Simulation summary

- CdCl2-type nickel iodide, geometry from r2SCAN+U with rVV10 dispersion: r2SCAN+U+rVV10 with independent particles and G0W0's gap, at 589 nm n 2.66, linear birefringence 0.126
- CsCdAuS₂ (Cmme, no. 67): LAK cell volume per atom 30.1 A^3/atom [experimental value: volume = 27.93 Å³/atom (diffraction)]
- bismuth niobate (Pnna, no. 52): r2SCAN+D3 high-frequency dielectric constant ε_∞ 5.61
- Ba2YCu4O8 (Cmmm): PBE+D3 incompressibility 113 GPa [experimental value: bulk modulus = 108.4 GPa (powder, synchrotron X-ray diffraction in helium at room temperature)]
- YNiAl (P-62m, no. 189): revPBE cell volume per atom 18.7 A^3/atom
- iridium(III) sulfide (Pbcn, no. 60): hybrid DFT (HSE06) a-axis length 8.448 angstrom, cell parameter along the b axis 5.999 angstrom, unit-cell parameter c 6.142 angstrom
- RhAs3 (Im-3): vdW-DF-cx incompressibility 128 GPa [experimental value: bulk modulus = 130 GPa (skutterudite)]
- TlInP₂Se₆ (P-1, no. 2), lattice parameters and atomic positions from r2SCAN+rVV10: an optimally tuned hybrid with spin-orbit coupling calculated electronic band gap 2.42 eV